Calculated properties

When CaCdO$_2$ in P4/mmm is calculated with HSE06 with spin-orbit coupling where it matters, averaged at 300 K, over all directions, the avg. m$_h$* at the HSE06 level is 0.83 m_0.
When Nd$_2$NiAl$_4$Ge$_2$ in I4/mmm is calculated with DFT (r2SCAN) (remark: 4f moments left out), the total magnetic moment per atom is 0.00 μB per atom.
When Ca$_5$Al$_2$As$_6$ in Pbam is calculated with r²SCAN+rVV10, the ρ is 3.81 g/cm³, the decomposition energy (negative if stable) is -7 meV per atom and the atomisation energy per atom is 4.05 eV per atom.
As measured, Cs2Na2B10O17 (C2/c) has a volume of 12.22 Å³/atom (diffraction). When Cs$_2$Na$_2$B$_{10}$O$_{17}$ in C2/c is calculated with DFT (r2SCAN), the volume is 12.3 Å^3/atom.
We ran r²SCAN+rVV10 on Nd$_3$SbO$_3$ in C2/m (remark: 4f moments left out) and found that its total magnetic moment per atom is 0.00 μB per atom.
When ScBC in P6$_3$/mmc is calculated with DFT (r2SCAN), the volume is 8.9 Å^3/atom.
When LaCuSe$_2$ in P2$_1$/c is calculated with Boltzmann equation in r²SCAN, the wave-like tunneling fraction of the lattice thermal conductivity at 300 K from the Boltzmann transport equation with r2SCAN is 17.22 %, the r2SCAN Boltzmann-transport lattice thermal conductivity anisotropy (highest/lowest direction) at 300 K is 1.21, the smallest eigenvalue of the κ$_L$ tensor at 300 K (r2SCAN-BTE) is 1.17 W m⁻¹ K⁻¹, the mean relative spectral width of the phonon modes at 300 K from Boltzmann transport theory at the r²SCAN level is 5.75 % and the directionally averaged lattice contribution to the thermal conductivity at 300 K (DFT, r2SCAN) is 1.3 W m⁻¹ K⁻¹.
We ran r²SCAN+U on NiV$_2$O$_6$ in P-1 and found that its frequency of the highest optical mode at q = 0 neglecting LO–TO splitting is 1004 cm-1.
When CaCu$_4$P$_2$ in P4$_2$/mnm is calculated with isotropic Eliashberg theory in r²SCAN, the r2SCAN superconducting transition temperature from isotropic Eliashberg theory including any spin-orbit correction is 0.0 K.
Measurements on Ca2Ga2SiO6(OH)2 (I-4) find a volume of 11.89 Å³/atom (diffraction). We ran DFT (r2SCAN) on Ca2Ga2SiO6(OH)2 in I-42m and found that its volume is 11.9 Å^3/atom.
When SrLa$_2$Te$_4$ in I-42d is calculated with DFT (r2SCAN), the modulus of rigidity is 25 GPa and the elastic modulus (E) is 63 GPa.
We ran DFT (r2SCAN) on La2Sc2Ga2O in I4/mmm and found that its mean free path above which phonons carry half of the heat at 300 K (Boltzmann transport, r²SCAN) is 80.5 nm and its τ$_{4ph}$⁻¹/τ$_{tot}$⁻¹ for heat-carrying modes (r2SCAN-BTE, T = 300 K) is 5.2 %.
When AgCd$_2$InS$_4$ in Pmn2$_1$ is calculated with DFT (r2SCAN), the volume is 25.0 Å^3/atom.
When Mg$_3$HgTe$_4$ in I-42m (temperature: 300) is calculated with r²SCAN+rVV10, the r2SCAN-BTE phonon thermal conductivity at 300 K, maximised over all directions is 1.96 W m⁻¹ K⁻¹, the isotope-pure κ$_{ph}$ at T = 300 K, averaged over directions (BTE, r2SCAN) is 1.93 W m⁻¹ K⁻¹, the τ$_{4ph}$⁻¹/τ$_{tot}$⁻¹ for heat-carrying modes (r2SCAN-BTE, T = 300 K) is 25.4 %, the mean free path above which phonons carry half of the heat at 300 K (Boltzmann transport, r²SCAN) is 59.5 nm, the r2SCAN-BTE κ$_l$ ∥ a at 300 K is 1.96 W m⁻¹ K⁻¹ and the b-axis lattice thermal conductivity at 300 K from the Boltzmann transport equation with r2SCAN is 1.96 W m⁻¹ K⁻¹.
When Ta$_2$SbS$_{10}$ in P2$_1$2$_1$2 is calculated with r²SCAN+D4, the total magnetic moment per atom is 0.00 μB per atom.
We ran DFT (r2SCAN) on Sr$_3$Al$_2$O$_6$ in I4/mmm and found that its ion-clamped dielectric constant (r²SCAN) is 3.40.
When the BaCeO$_3$(1 1 0) surface in Pm-3m is calculated with DFT (r2SCAN), the specific surface energy is 0.73 J m⁻².
We ran DFT (r2SCAN) on NiPt$_3$Si$_4$ in P2$_1$/m and found that its bulk resistivity at room temperature is 23.0 uOhm cm.
When Ta5Si3 (I4/mcm) is measured, the formation enthalpy is -76 kcal/mol, or -0.412 eV/atom (298 K). When hexagonal Ta5Si3 in P63/mcm is calculated with DFT (r2SCAN), the formation enthalpy is -0.54 eV per atom.
When Ge (Fd-3m) is measured, the electron mass is 1.64 m_e (heavy electrons (larger of two masses)). We ran HSE06 with spin-orbit coupling where it matters, over all directions on diamond-cubic Ge in Fd-3m and found that its m$_e$* is 0.12 m_0.
In experiments on Co (P63/mmc), the work function is 4.79 eV. When the bcc Co(1 0 0) surface is calculated with DFT (r2SCAN), the workfunction is 3.97 eV.
When LiMn$_2$(PO$_4$)(P$_2$O$_7$) in C2 is calculated with Boltzmann equation in r²SCAN, the mean relative spectral width of the phonon modes at 300 K from Boltzmann transport theory at the r²SCAN level is 12.51 %.
We ran DFT (r2SCAN) on Ti$_2$Ga$_3$ in P4/m and found that its net transport spin polarization along the majority-spin direction is 0.00 %, its lowest Drude plasma frequency in any crystal direction is 2.93 eV, its maximum plasma frequency over all directions is 3.88 eV, its resistivity–MFP product is 15.8 10⁻¹⁶ Ω m², its ρλ along the best axis is 14.5 10⁻¹⁶ Ω m² and its highest ρλ among the transport axes is 19.4 10⁻¹⁶ Ω m².
We ran r²SCAN+rVV10 on La$_2$GeTe$_4$ in I-42d and found that its volume is 31.2 Å^3/atom.